DFT results

Ta3VSe8 [P3m1]
functional: PBE+D3(BJ)
near-Fermi-level density of states (DOS, window half-width ≈ 0.4 eV): 0.612 states/eV per atom
spin polarization P close to the Fermi level: -8.37 %
largest local spin magnetic moment μ_spin: 0.914 μ_B

CsRbF2 [P4/mmm]
functional: DFT (LDA)
calculated bandgap energy: 4.73 eV

Ga2NP [P3m1], biaxially strained by -3% in the (0001) plane, cell otherwise fixed
functional: revPBE
near-Fermi-level density of states (DOS, window half-width ≈ 0.2 eV): 0.088 states/eV per atom

Cu3Zn2Al [P4/mmm]
functional: PW91
remark: doubtful: it includes the strain energy of another functional's geometry
ΔE_f: -0.13 eV/atom

MnPtSb [F-43m]
functional: DFT-PBEsol
atomic volume: 19.3 A^3/atom
experimental value: volume = 19.86 Å³/atom (diffraction)

Fe6GaSn [P4/mmm], at 10 GPa
functional: DFT-PBEsol
magnetic moment per atom: 1.66 μ_B/atom

Ruddlesden-Popper Ba3Zr2S7 [I4/mmm], (001) in-plane biaxial strain of -2.4%
functional: DFT-PBE
strain perpendicular to the (001) plane: 1.446 %

NbTaS2Se2 [P3m1], +3% biaxial strain in the (0001) plane
functional: PBE+D3(BJ)
atomic volume: 20.9 A^3/atom

ZrSi2N4 [Pm], uniaxial [100] strain of +2%
functional: PET-OMAD-S (machine-learned potential)
atomic volume: 12.2 A^3/atom

Bi2SSeTe [P21/m]
functional: PBE+D3(BJ)
atomic volume: 29.1 A^3/atom

NaVO2F2 [P21/m]
functional: PBE+U
lattice parameter a: 6.569 Å
b-axis lattice constant: 3.570 Å
unit-cell edge length c: 7.319 Å
∠(a, c) of the conventional cell: 109.6 °

In4Ga3BN8 [Pm]
functional: DFT-PBEsol
calculated bandgap energy: 0.35 eV

dipotassium sodium hexafluoroaluminate [Fm-3m], (111) in-plane biaxial strain of +1%
functional: DFT-PBEsol
lattice parameter a: 8.156 Å
density: 2.965 g cm⁻³
⟨d_NN⟩: 2.073 Å
minimum distance from Na to its nearest neighbors: 2.256 Å
d_max from Na to its first coordination shell: 2.256 Å
strain perpendicular to the (111) plane: -0.707 %
experimental value: unstrained K2NaAlF6 (Fm-3m): a = 8.118 Å (295 K, powder X-ray diffraction); unstrained K2NaAlF6 (elpasolite, Fm-3m): density = 2.99 g/cm³ (measured specific gravity)

Ti3CN2 [P-3m1], under +4.5% shear between [0001] and [11-20]
functional: DFT (LDA)
near-Fermi-level density of states (DOS, window half-width ≈ 0.2 eV): 0.382 states/eV per atom

Ti4N4SO [Cm]
functional: DFT-PBE
lattice parameter a: 5.966 Å
b-axis lattice constant: 10.67 Å
unit-cell edge length c: 5.395 Å
density: 2.859 g cm⁻³
⟨d_NN⟩: 1.923 Å
∠(a, c) of the conventional cell: 91.06 °

Na2TaNbO6 [R3], (0001) in-plane biaxial strain of -1%
functional: DFT-PBE
calculated direct gap E_g,dir: 2.837 eV

Pt4AgCuIn2 [P4/mmm], uniaxial [110] strain of -3%
functional: DFT-PBEsol
near-Fermi-level density of states (DOS, window half-width ≈ 0.2 eV): 0.246 states/eV per atom

WVC2 [Pmm2]
functional: DFT-r2SCAN
near-Fermi-level density of states (DOS, window half-width ≈ 0.2 eV): 0.700 states/eV per atom
average v_F: 3.096 10⁵ m/s

chalcopyrite copper indium diselenide
functional: WC
atomic volume: 24.9 A^3/atom
experimental value: volume = 24.29 Å³/atom (diffraction)

PtNi2 [I4/mmm], keeping the PtCu2 lattice
functional: LDA (VWN)
calculated bandgap energy: 0.00 eV

Si2CGe [P-4m2]
functional: GFN1-xTB (tight binding)
atomic volume: 16.3 A^3/atom

RbCuMnN2 [P-4m2], keeping the RbCuTaN2 lattice
functional: DFT-PBE
near-Fermi-level density of states (DOS, window half-width ≈ 0.2 eV): 0.388 states/eV per atom
spin polarization P close to the Fermi level: 90.78 %
largest local spin magnetic moment μ_spin: 3.220 μ_B

ordered Ta0.5Nb0.5C [P4/mmm]
functional: DFT-PBEsol
ΔE_f: -0.66 eV/atom

PbSi3C2Ge2 [P3m1]
functional: DFT-PBEsol
near-Fermi-level density of states (DOS, window half-width ≈ 0.2 eV): 0.190 states/eV per atom